Computed values

niobium nitride(110) surface [I41md], 5.1 Å film | DFT (PBE) | ionization potential 3.0 eV
aluminum diboride(11-20) surface [P6/mmm], 6.0 Å film | DFT (PBE) | surface energy 2.2 J/m²
germanium carbide, neutral C vacancy defect (Vac_{C}) in a sheet, 32-atom cell | HSE06 hybrid DFT (remark: doubtful) | theoretical widest gap near the Fermi level 1.105 eV
ordered MoS0.5Se1.5 [Cm], ultrathin sheet, 1 layer | HSE06@PBE (remark: doubtful) | electron affinity 3.3 eV
ordered Mg0.25Zn0.75O [Amm2] | MACE-MPA-0 (machine-learned potential) | volume 13 Å³ per atom
manganese phosphorus triselenide, ultrathin sheet | DFT (PBEsol) | theoretical band gap 0.0 eV
FeOCl-type hafnium nitride chloride, neutral N vacancy defect (Vac_{N}), 24-atom cell, from the pure elements | MACE-MPA-0+D3(BJ) (machine-learned potential) | formation energy 3.4 eV
ReSTe [F-43m], (001) surface, 5.0 Å film | DFT (PBE) | work function 4.5 eV
In3AsSb2 [Cm], neutral Sb-on-As antisite defect (Sb_{As}), 30-atom cell, from the pure elements | PET-OMAD-S+D3(BJ) (machine-learned potential) | formation energy 0.3 eV
KBiS2 [R-3m], (11-20) surface, 8.2 Å film | r2SCAN meta-GGA | theoretical smallest direct gap 2.422 eV [measured: bulk KBiS2 (alloy, Fm-3m): band gap = 1.23 eV (diffuse reflectance)]
delta′-Ti2N [I41/amd], (001) surface, 8.8 Å film | DFT (PBEsol) | density of states within about 0.2 eV of the Fermi level 0.566 states/eV per atom
Pt2CoNiCu4Al8 [Fmm2] | PW91 | theoretical band gap 0.0 eV
B3 zinc oxide | DFT (PBE) | lattice constant a 4.629 Å | density 5.449 g/cm³ | mean distance to the nearest neighbour 2.004 Å | mean distance from Zn to its 4 nearest neighbours 2.004 Å [measured: a = 4.463 Å (zinc blende); ZnO (phase not stated): density = 5.68 g/cm³ (single crystal, hexagonal, class 6mm)]
MgZnS2 [P-4m2] | DFT (PBE) | mean electronic relative permittivity 4.893 | long-wavelength refractive index (mean over directions) 2.212 | birefringence (extraordinary less ordinary index) -0.034
ordered Al0.5In0.5N [R3m], C on the N site (C_{N}) (next to 3 Al and 1 In), 25% C | DFT (PBEsol) | lattice constant a 3.315 Å | lattice constant c 16.73 Å | mean distance from the doped site to its 4 nearest neighbours 2.080 Å | change in volume per atom 3.260 %
HfZrAs2Br2 [P2/m], ultrathin sheet, 1 layer | DFT-LDA | density of states within about 0.2 eV of the Fermi level 0.227 states/eV per atom